{"compound": "TiCd", "space_group": "P4/nmm, #129", "method": "MACE-MPA-0 (machine-learned potential)", "E_f [eV atom⁻¹]": -0.06}
{"compound": "MoPtS4", "space_group": "P2/m", "method": "LDA", "remark": "doubtful: it includes the strain energy of another functional's geometry", "E_f [eV atom⁻¹]": -0.49}
{"compound": "alpha-GaPO4", "space_group": "P3121", "method": "PBE", "E_f [eV atom⁻¹]": -2.10, "lab value": "formation enthalpy -1413 kJ/mol (trigonal)"}
{"compound": "Ca2NH (calcium nitride hydride)", "space_group": "P-3m1, #164", "method": "PBE+D3(BJ)", "E_f [eV atom⁻¹]": -0.84}
{"compound": "D03-ordered triiron aluminide", "method": "LDA", "remark": "doubtful: it includes the strain energy of another functional's geometry", "E_f [eV atom⁻¹]": -0.17, "lab value": "formation enthalpy -78 kJ/mol (assessed experimental data)"}
{"compound": "ordered Cd0.5Hg0.5I2", "space_group": "C2/m, #12", "method": "PBE+D3(BJ)", "E_f [eV atom⁻¹]": -0.69}
{"compound": "HfWS5", "space_group": "I4mm", "method": "PBE", "E_f [eV atom⁻¹]": -0.46}
{"compound": "Al2NP", "space_group": "R3m, #160", "method": "revTPSS", "remark": "doubtful: it includes the strain energy of another functional's geometry", "E_f [eV atom⁻¹]": -0.66}